Computed values

At the HSE level, cubic LaAs (F4̄3m) shows a theoretical minimum direct band gap of 1.997 eV.

At the HSE06@PBE level, monoclinic SnBaS₂ (P2₁/c) (-1% uniaxial strain along [010]) shows a theoretical minimum direct band gap of 2.478 eV. Measurements on unstrained SnBaS2 (monoclinic, P21/c) find a band gap of 2.4 eV.

At the GLLB-SC level, Ge3Si3N8 (R3) (-4.5% biaxial strain in the (0001) plane, other dimensions held) shows a theoretical minimum direct band gap of 5.833 eV.

According to HSE06@PBE, monoclinic AlB₂N₃ (Cm) (+2.4% biaxial strain in the (001) plane, other dimensions held) has a theoretical minimum direct band gap of 4.637 eV.

At the PBE0@PBE level, SnSSe (C2/m) (-1% uniaxial strain along [010]) shows a theoretical minimum direct band gap of 2.420 eV.

According to HSE06@PBE, monoclinic ordered Hg₀.₅Zn₀.₅S (Cm) (-1.5% uniaxial strain along [010]) has a theoretical minimum direct band gap of 1.413 eV.

According to HSE06@PBE, hexagonal ordered SrBr₁.₅I₀.₅ (P6̄m2) (+2.25% biaxial strain in the (10-10) plane, other dimensions held) has a theoretical minimum direct band gap of 3.982 eV.

At the r²SCAN level, tetragonal Fe₂Ge₃ (P4̄c2) shows a theoretical minimum direct band gap of 0.272 eV.

At the HSE06@PBE level, trigonal ordered AlAs₀.₅Sb₀.₅ (P3m1) shows a theoretical minimum direct band gap of 0.928 eV.

At the HSE06@PBE level, monoclinic SiC (Cm) shows a theoretical minimum direct band gap of 3.472 eV. When SiC (3C, F-43m) is measured, the smallest direct gap is 5.8 eV (X5v-X1c critical point transition, assigned with band calculation, reflectivity).

At the r²SCAN+rVV10 level, pyrite-type RuS2 (Pa-3) shows a theoretical minimum direct band gap of 0.973 eV. In experiments on it, the smallest direct gap is 1.85 eV.

At the GGA-PBEsol level, trigonal B₂PSb (P3m1) shows a theoretical minimum direct band gap of 1.077 eV.

According to GLLB-SC, orthorhombic SnSi₂O₆ (C222) has a theoretical minimum direct band gap of 6.399 eV.

At the GGA-PBEsol level, ScCu2GaO4 (C2/m) (on the lattice of ScCu2AlO4) shows a theoretical minimum direct band gap of 1.555 eV.

At the HSE06@PBE level, a sheet of Hf2ZrS3Se3 shows a theoretical minimum direct band gap of 1.680 eV.

At the GGA-PBE level, rhombohedral ordered Sc₀.₆Al₀.₄N (R3̄m) (-1.2% biaxial strain in the (0001) plane) shows a theoretical minimum direct band gap of 1.411 eV.

At the BLYP level, trigonal ZnCdCaS₃ (P3m1) (+2% biaxial strain in the (0001) plane, other dimensions held) shows a theoretical minimum direct band gap of 1.410 eV.

At the GGA-PBE level, trigonal CuAgCl₂ (P3m1) (+3.6% biaxial strain in the (0001) plane) shows a theoretical minimum direct band gap of 0.349 eV.

At the PBE0 level, 2H delafossite InCuO₂ shows a theoretical minimum direct band gap of 3.186 eV.

At the HSE06@PBE level, trigonal ordered Ga₀.₅Al₁.₅BN₃ (P3m1) shows a theoretical minimum direct band gap of 4.689 eV.

According to HSE06@PBE, trigonal AgSbSeTe (P3m1) (-1% biaxial strain in the (0001) plane) (remark: doubtful) has a theoretical minimum direct band gap of 0.795 eV.

According to GGA-PBEsol, monoclinic ordered Ge₀.₃₁₂₅Si₀.₆₈₇₅ (Pm) (-1% biaxial strain in the (001) plane) has a theoretical minimum direct band gap of 0.352 eV.

According to GGA-PBE, orthorhombic AlGaInP₃ (Imm2) has a theoretical minimum direct band gap of 1.358 eV.

At the HSE06@PBE level, rhombohedral perovskite AlLaO₃ (+3% biaxial strain in the (11-20) plane) shows a theoretical minimum direct band gap of 5.152 eV. As measured, unstrained AlLaO3 (R-3c) has a band gap of 5.6 eV (single crystal, optical measurement).